Calculated properties

[HSE06] SnInNb6 in Pm-3, no. 200: calculated E_g = 0.0 eV
[HISS] Ti2C in Cmcm, no. 63: calculated E_g = 0.0 eV
[B3PW91] SrMg2AsBi in P3m1, no. 156, on the lattice of CaMg2AsBi: calculated E_g = 1.7 eV
[r²SCAN] PbSrF6 in R-3m, no. 166: calculated E_g = 3.6 eV
[r²SCAN] AlY3GeO8 in Cm, no. 8: calculated E_g = 3.3 eV
[HISS] Zr3SiSe in Cmcm, no. 63, +2.4% biaxial strain in the (001) plane: calculated E_g = 0.0 eV
[HSE06] AlLiS2 in P63/mmc, no. 194: calculated E_g = 2.9 eV
[HSE06] low-cristobalite AlPO4 in C2221, no. 20: calculated E_g = 7.5 eV; vs observed: AlPO4 (phase not stated): optical gap 8.1 eV
[HSE06] ordered PbS0.25Se0.5Te0.25 in P4/mmm, no. 123: calculated E_g = 0.5 eV
[HSE06] AgBaO2 in P4/mmm, no. 123: calculated E_g = 0.0 eV
[DSH] Na3K3SbAs2H3 in R3, no. 146: calculated E_g = 2.1 eV
[HSE06] ordered Cd0.375Mg0.625S0.75Se0.25 in P3m1, no. 156: calculated E_g = 2.2 eV
[HSE12s] ordered SrNiSi2.5Ge0.5 in Amm2, no. 38: calculated E_g = 0.0 eV
[HSE06] MgLaAg2Zn2 in P-3m1: calculated E_g = 0.0 eV
[vdW-DF3-opt2] ScSbO4 in Cmmm, no. 65, on the lattice of ScBiO4: calculated E_g = 0.8 eV
[HISS] Ta2Nb5 in R-3m, no. 166: calculated E_g = 0.0 eV
[r²SCAN] inverse perovskite Ba3PbO in Pm-3m, on the lattice of Ba3SnO: calculated E_g = 0.0 eV
[CAM-B3LYP] IrAgS2 in R-3m, no. 166, on the lattice of NaIrS2: calculated E_g = 4.2 eV
[AK13] AuInS2 in R-3m: calculated E_g = 1.8 eV
[r²SCAN] ordered Mg0.25Hg0.25Zn0.5Se in P-4m2, no. 115: calculated E_g = 1.2 eV
[HSE06] Al3GaP2As2 in Amm2, +1.6% uniaxial strain along [100], other dimensions held: calculated E_g = 1.9 eV
[HSE06] Cd2Sn4Se5Te in P3m1 (remark: doubtful): calculated E_g = 0.3 eV
[DD-RSH-CAM] BeO in I4/m, no. 87: calculated E_g = 10.8 eV; vs observed: BeO (wurtzite, P63mc): band gap 10.59 eV
[optB88-vdW] W2VZr in P4/mmm, no. 123: calculated E_g = 0.0 eV
[r²SCAN] Al5NiRu4 in P4/mmm, no. 123: calculated E_g = 0.0 eV
[HSE06] GaInZnTeS3 in P1, no. 1: calculated E_g = 2.2 eV
[PBEsol] CdSr2I6 in C2/m, no. 12, on the lattice of Sr2MgI6: calculated E_g = 2.2 eV
[HSE06] SnNb2O6 in C2/c, -2.4% uniaxial strain along [100]: calculated E_g = 2.5 eV; vs observed: unstrained SnNb2O6 (C2/c): band gap 2.3 eV
[HSE06] In2VZr3C2 in P3m1, no. 156: calculated E_g = 0.0 eV
[r²SCAN] PtRhLa in Imma, no. 74: calculated E_g = 0.0 eV
[SCAN] PdTeSe in Pmn21: calculated E_g = 0.0 eV
[HISS] ordered IrPTe0.75S0.25 in R3, no. 146: calculated E_g = 2.1 eV